Computed values

formula; symmetry; functional; result; observed
BaFe2O4; P6322; r²SCAN+U fit to orders; "magnon bandwidth from energy mapping 144 meV; θCW (fit to energies of magnetic configurations) -1456 K; spin-wave velocity (total-energy mapping) 46.4 km s⁻¹; mean-field Néel temperature T_N from energy mapping 1402 K"; -
TlY2F7; Cmmm; DD-r²SCANH with spin-orbit coupling; Eg^dir − Eg (DD-r2SCANH) 0.38 eV; -
YbAu; Cmcm; r²SCAN; mean atomic volume 24.0 Å^3/atom; YbAu (Pm-3m): volume = 23.02 Å³/atom (diffraction)
LiNiMnF6; P42nm; r²SCAN+U; "maximum on-site magnetic moment 3.35 μB; saturation magnetisation μ_0M_s 0.00 T; energetic preference for ferromagnetism over the lowest-lying alternative ordering -14.3 meV per magnetic atom"; -
GdW2BeB5; P63/mmc; r²SCAN; "mass per unit volume 10.99 g/cc; energy above the convex hull of competing phases 144 meV/atom; E_coh 6.46 eV per atom; D(EF) 0.24 per eV per atom"; -
ZrW3C4; P63/mmc; GGA-PBE; magnetic moment per atom 0.00 μ_B/atom; -
Rb2BrCl; R-3m; GGA-PBE; "mass per unit volume 2.95 g/cc; energy above the convex hull of competing phases 3 meV/atom; E_coh 2.96 eV per atom"; -
RbWMo2S3; P21/m; r²SCAN+rVV10; mean atomic volume 21.9 Å^3/atom; -
LaSbF8; Cccm; GGA-PBEsol; magnetic moment per atom 0.00 μ_B/atom; -
LiCaP; F-43m; r²SCAN; calculated Eg^dir 2.10 eV; -
La8Ru3I4; R-3m; GGA-PBEsol; formation energy from the elements -0.75 eV per atom; -
thiospinel CuTi2S4; Fd-3m; r²SCAN; calculated band-gap energy 0.00 eV; band gap = 0 eV (a metal, no gap)